crystal & symmetry & case & functional & remark & highest phonon wavenumber at q = 0 (without LO–TO splitting) [1/cm] & experimental value \\
\hline
trigonal Ta₂WMoN₄ & P3m1 & - & PET-OMAD-S (machine-learned potential) & without LO-TO splitting & 646 & - \\
rhombohedral COTe & R3m & under uniaxial strain of +1% in the [112̄0] direction & r²SCAN+D3(BJ) & doubtful: the differences between the cells may be largely numerical noise or rounding; without LO-TO splitting & 1975 & - \\
rhombohedral ScYAsSb & R3m & - & HISS & without LO-TO splitting & 254 & - \\
triclinic C₃H₆N₈ & P1̄ & at 2 GPa & r²SCAN+D3(BJ) & without LO-TO splitting & 3533 & - \\
InAl4As4Sb & I-4m2 & - & DFT (PBEsol) & without LO-TO splitting & 364 & - \\
monoclinic FeCo₃Au₃ & Cm & - & EAM (force field) & without LO-TO splitting & 233 & - \\
Tl2Al2Se3Te & Pm & - & SevenNet-l3i5+D3(BJ) (machine-learned potential) & without LO-TO splitting & 393 & - \\
Y2Mn3FeSi4 & P-4m2 & - & PET-OMat-S (machine-learned potential) & without LO-TO splitting & 401 & - \\
triclinic C₄H₄O₂ & P1̄ & at 4 GPa & rVV10 & without LO-TO splitting & 3065 & - \\
rhombohedral FeCuO₃ & R3̄ & - & DFT (PBEsol) & without LO-TO splitting & 610 & - \\
orthorhombic SrNi₃B & Imma & - & DFT (PBEsol) & without LO-TO splitting & 615 & - \\
orthorhombic Ti₃Rh & Cmcm & - & hybrid DFT (HSE06) & without LO-TO splitting & 359 & - \\
tetragonal BaCu₂GaS₄ & I4̄2m & - & SevenNet-0 (machine-learned potential) & without LO-TO splitting & 326 & - \\
trigonal AuAg₂InSn₄ & P3̄m1 & - & DFT (PBEsol) & without LO-TO splitting & 175 & - \\
hexagonal CaAgGe & P6₃/mmc & - & PET-OMat-S (machine-learned potential) & without LO-TO splitting & 202 & - \\
CsMg3CdSb3 & Pmm2 & - & DFT (PBEsol) & without LO-TO splitting & 261 & - \\
tetragonal Ti₂CoPd & P4/mmm & - & DFT (PBEsol) & without LO-TO splitting & 278 & - \\
rhombohedral As₂SeTe₂ & R3̄m & - & DFT (LDA) & without LO-TO splitting & 219 & - \\
orthorhombic Ti₃TaCo₄Al₄ & Pmm2 & - & EAM (force field) & doubtful: it relaxed to a cell whose proportions differ from the given one's by over 8%; without LO-TO splitting & 324 & - \\
rhombohedral Sc₄Ag₂MgAl & R3̄m & - & PET-OMat-S (machine-learned potential) & without LO-TO splitting & 271 & - \\
monoclinic C₂As₂F₁₂N₂Te₄ & P2₁/c & at 4 GPa & rVV10 & without LO-TO splitting & 2287 & - \\
La2CoGa8 & P4/mmm & - & MACE-MPA-0 (machine-learned potential) & without LO-TO splitting & 224 & - \\
Cu7Sb & Fm-3m & - & GFN1-xTB (tight binding) & without LO-TO splitting & 199 & - \\
RhNi3 & Pmmn & - & MACE-MPA-0 (machine-learned potential) & without LO-TO splitting & 251 & - \\
trigonal KIrO₂ & P3̄m1 & - & DFT (PBEsol) & without LO-TO splitting & 512 & - \\
tetragonal CuCdHgGaSe₄ & I4̄ & - & PET-OMAD-S (machine-learned potential) & without LO-TO splitting & 224 & - \\
layered lithium chromium oxide & R3̄m & - & DFT (PBEsol) & not the ground state; without LO-TO splitting & 566 & highest zone-centre phonon 589 cm⁻¹ (powder, Raman scattering at ambient conditions) \\
rhombohedral MgHg₆Te₇ & R3m & - & PET-OMAD-S (machine-learned potential) & without LO-TO splitting & 247 & - \\
HfW2Se8 & P-3m1 & - & rev-vdW-DF2 & without LO-TO splitting & 329 & - \\
monoclinic Hg₆S₅Te & C2 & - & Stillinger-Weber (force field) & without LO-TO splitting & 345 & - \\
rhombohedral HfNb₄C₅ & R3̄m & - & SevenNet-l3i5 (machine-learned potential) & without LO-TO splitting & 637 & - \\
tetragonal LaFeIrSn₂ & I4̄m2 & - & MACE-MPA-0 (machine-learned potential) & not the ground state; without LO-TO splitting & 176 & - \\